Simulation summary

formula, space group, case, lab value, method, result
thallium protactinium oxide TlPaO4, C2/c, -, -, DFT (r2SCAN), total magnetic moment per atom 0.0 μ_B/atom
sodium calcium copper nitride NaCaCu2N2, P-4m2, -, -, DFT (r2SCAN), calculated density 4.06 g/cc; cohesive energy 3.69 eV atom⁻¹; N(EF) 0.283 per eV per atom
Ca-Mg-Bi compound CaMgBi2, P4/nmm, -, -, DFT (r2SCAN), calculated density 6.68 g/cc; energy relative to competing phases 38 meV atom⁻¹; cohesive energy 2.73 eV atom⁻¹; N(EF) 0.23 per eV per atom
CsCl-type CuZr, -, -, CuZr (amorphous): density = 7.3 g/cm³ (metallic glass), DFT-PBE, calculated density 7.33 g/cc; energy relative to competing phases 52 meV atom⁻¹; cohesive energy 4.98 eV atom⁻¹; N(EF) 1.33 per eV per atom
Li-Pt-Sn compound Li2PtSn, F-43m, "wavelength: 633, thickness: 10", -, "PBE, from the optical spectrum", Drude plasma frequency 7.05 eV
ordered ZnSnSb0.5P1.5, Pmm2, -, -, r2SCAN+rVV10, calculated density 4.98 g/cc; energy relative to competing phases 38 meV atom⁻¹; cohesive energy 3.15 eV atom⁻¹
LiBe2AlTe4, I-4, -, -, r2SCAN+rVV10, total magnetic moment per atom 0.0 μ_B/atom
ordered NaGa0.5Al0.5SiO4, P-4, -, -, DFT (r2SCAN), calculated density 2.91 g/cc; energy relative to competing phases 29 meV atom⁻¹; cohesive energy 5.62 eV atom⁻¹
Pb3KSbTe5, C2/m, -, -, r2SCAN+rVV10, calculated density 6.81 g/cc; energy relative to competing phases 11 meV atom⁻¹; cohesive energy 3.08 eV atom⁻¹
La2Sn2O7, Fd-3m, -, -, DFT (r2SCAN), hole effective mass in the heaviest direction 1.97 m0; splitting between the top two valence bands at the VBM 0.00 eV; minimum interband spacing to the next-higher band over near-edge electron states 1.67 eV; smallest separation ΔE_min to the next band for near-edge hole states 0.00 eV; energy of the lowest opposite-spin conduction state above the conduction band minimum 0.00 eV; abs(Ev↑ − Ev↓) 0.00 eV
beryllium imide (BeNH), P4/nmm, -, -, rev-vdW-DF2, calculated density 1.84 g/cc; energy relative to competing phases -4 meV atom⁻¹
rubidium copper rhodium fluoride Rb2CuRhF6, Fm-3m, -, -, r2SCAN+rVV10, V/N 14 Å³/atom
K-Li-Ca-Au compound K2LiCaAu, P2_1/m, -, -, DFT (r2SCAN), E_form -0.3 eV atom⁻¹
elpasolite cesium silver indium chloride, -, -, "highest zone-centre phonon = 298 cm⁻¹ (powder, Raman spectroscopy)", r2SCAN+rVV10, maximum zone-center phonon frequency without the nonanalytic correction 294 cm⁻¹; phonon frequency ω of the strongest Raman-active mode with 120 < ω < 400 cm⁻¹ 294 cm⁻¹; scattering efficiency S of the strongest band at Raman shifts from 120 to 400 cm⁻¹ 1640.4 10⁻⁹ per cm and steradian; differential Raman cross-section per unit volume summed over all non-LO lines between 120 and 400 cm⁻¹ 1679.5 10⁻⁹ per cm and steradian; area of the strongest Raman peak at 120–400 cm⁻¹ normalized to the total area above 50 cm⁻¹ (LO phonons omitted) 97 %
scandium titanium sulfide Sc3TiS4, Pm-3m, -, -, DFT (r2SCAN), V/N 17 Å³/atom
lithium manganese zirconium iodide Li4MnZr2I12, P-31m, -, -, r2SCAN+rVV10, V/N 32 Å³/atom